First-principles data

MACE-MPA-0 (machine-learned potential) predicts that Al$_2$Sn$_2$SeS$_3$ in Fmm2 has a v$_t$ (polycrystal) of 2.153 km/s and a θ$_D$^el of 245.2 K. PBEsol predicts that Ba2Br5 in Ibam has a cell volume per atom of 31.3 A^3/atom. PET-MAD-S 1.6 (machine-learned potential) predicts that ZrRu$_2$Sb in P4/mmm has a Hill shear modulus of 75.25 GPa, a Young's modulus E in the Hill approximation of 196.2 GPa, an elastic stiffness c11 of 244.2 GPa, an elastic stiffness c12 of 137.7 GPa, an elastic stiffness c13 of 111.3 GPa and an elastic stiffness c33 of 289.0 GPa. RPA@r2SCAN predicts that MgPtSi in F$\bar{4}$3m has an E$_{form}$ of -0.54 eV per atom. r2SCAN predicts that Ga$_2$Al$_3$PBi$_4$ in R3m has a crystallographic density D$_x$ of 6.108 g/cc, an avg. NN distance r$_{NN}$ of 2.630 angstrom, an a of 4.369 angstrom, a cell parameter along the c axis of 53.65 angstrom and an average of the 4 shortest interatomic distances from the Bi site of 2.715 angstrom. HSE06 predicts that VWS2Te2 in P3m1 (fixed NbWS2Te2 cell) has a calculated energy band gap of 0.00 eV. PBEsol+D3(BJ) predicts that PS$_2$ in C2/m (remark: without LO-TO splitting) has a highest optical phonon frequency at Γ of 492 cm^-1. r2SCAN gives Pb$_5$C$_4$Ge in I$\bar{4}$m2 an E$_{form}$ of 1.21 eV per atom. PBEsol gives CuGa$_7$ in Fm$\bar{3}$m a crystallographic density D$_x$ of 6.953 g/cc, an avg. NN distance r$_{NN}$ of 2.856 angstrom, an a of 8.077 angstrom and an average of the 12 shortest interatomic distances from the Cu site of 2.856 angstrom. HSE06 gives CoNi2Zn3 in P4/mmm an elastic stiffness c33 of 223.4 GPa, an elastic stiffness c44 of 112.6 GPa and a Poisson's ratio from the Hill-averaged bulk and shear moduli of 0.303. HSE12s predicts that ZrIr2Ni in P4/mmm has a cell volume per atom of 14.5 A^3/atom. HISS predicts that Y2Mn2CSi2 in C2/m (at 1.5 GPa) (remark: doubtful) has a cell volume per atom of 17.4 A^3/atom. PET-OMAD-S (machine-learned potential) predicts that TiV$_2$N in P4/nmm has an elastic stiffness c44 of 44.80 GPa, a Poisson's ratio from the Hill-averaged bulk and shear moduli of 0.337, a longitudinal sound speed in the polycrystalline material of 7.006 km/s, a v$_t$ (polycrystal) of 3.471 km/s and a θ$_D$^el of 516.0 K. HISS gives scheelite calcium wolframate (remark: without LO-TO splitting) a highest optical phonon frequency at Γ of 979 cm^-1. Measurements on it find a highest zone-centre phonon of 912 cm⁻¹ (scheelite, quoted from earlier observation). rev-vdW-DF2 gives BaSnN$_2$ in I$\bar{4}$2d an E$_{form}$ of -0.36 eV per atom. BEEF-vdW gives Cu$_4$SnTe$_4$ in I$\bar{4}$2m an E$_{form}$ of 0.00 eV per atom. LAK gives barium iron tantalate in Fm$\bar{3}$m (remark: not the ground state) a largest local spin magnetic moment μ$_{spin}$ of 4.170 μ_B. PET-OMat-S (machine-learned potential) gives TaRh$_2$Al in P4/mmm a lowest zone-center optical phonon frequency (negative if imaginary) of 123.8 cm^-1. r2SCAN gives AlCu2GaOSe3 in #1 (fixed Cu2InAlOSe3 cell) an avg. NN distance r$_{NN}$ of 2.099 angstrom and a Ga-site bond distance averaged over the first neighbor shell of 1.879 angstrom. PET-OMat-S (machine-learned potential) gives TaAu$_2$ in P6$_3$/mmc a lowest zone-center optical phonon frequency (negative if imaginary) of -25.74 cm^-1. HSE06 predicts that Ba$_2$CaMgZn$_2$Se$_6$ in C2/m (remark: doubtful: it includes the strain energy of another functional's geometry) has an E$_{form}$ of -1.63 eV per atom. BEEF-vdW gives CdI2-type SiS2 in P-3m1 (+1.5% biaxial strain in the (0001) plane) an energy difference ΔE with respect to the unstrained lattice of 5.632 meV atom⁻¹ and an average in-plane stress (tensile positive) of 3.087 GPa. PBEsol gives InGa$_3$P$_3$Sb in P3m1 (+1.6% biaxial strain in (11$\bar{2}$0), no Poisson relaxation) a lowest zone-center optical phonon frequency (negative if imaginary) of 42.85 cm^-1. PET-OMAD-S (machine-learned potential) predicts that Ti$_3$GaC in Cmcm has an E$_{form}$ of -0.74 eV per atom. r2SCAN+D3(BJ)-ATM predicts that rock-salt SrO in Fm-3m (+1.6% biaxial strain in the (001) plane) has an energy difference ΔE with respect to the unstrained lattice of 5.444 meV atom⁻¹ and an average in-plane stress (tensile positive) of 3.073 GPa. r2SCAN0 predicts that NaMgP in F-43m (on the lattice of NaMgAs) has a calculated energy band gap of 2.91 eV. r2SCAN+rVV10 predicts that Ta3WCo2 in Fmm2 (+1.5% biaxial strain in the (001) plane) has a near-Fermi-level density of states (DOS, window half-width ≈ 0.2 eV) of 0.778 states/eV per atom, an energy difference ΔE with respect to the unstrained lattice of 6.866 meV atom⁻¹ and an average in-plane stress (tensile positive) of 5.102 GPa. MACE-MPA-0 (machine-learned potential) predicts that Ti$_4$IrPt in P4/mmm has a cell volume per atom of 15.6 A^3/atom. HSE06+D3 gives SiSSe in C2/m (external pressure of 3 GPa) a calculated E$_g$ (direct) of 3.522 eV. HSE12 predicts that Ba2LaBiO6 in C2/m (-4.5% uniaxial strain along [010]) (remark: without LO-TO splitting) has a highest optical phonon frequency at Γ of 702 cm^-1. r2SCAN predicts that NbMoCN in R3m has an a of 3.130 angstrom, a cell parameter along the c axis of 15.29 angstrom, a crystallographic density D$_x$ of 8.248 g/cc, an avg. NN distance r$_{NN}$ of 2.140 angstrom, a distance from carbon to the closest atom in its first coordination shell of 2.079 angstrom and a longest C–X distance (X = first-shell neighbor) of 2.191 angstrom. MS0 gives tetragonal silver gallium disulfide (under biaxial strain of -3% in the (001) plane) a calculated E$_g$ (direct) of 1.462 eV. As measured, unstrained AgGaS2 (I-42d) has a band gap of 2.7 eV (300 K, thermal gap).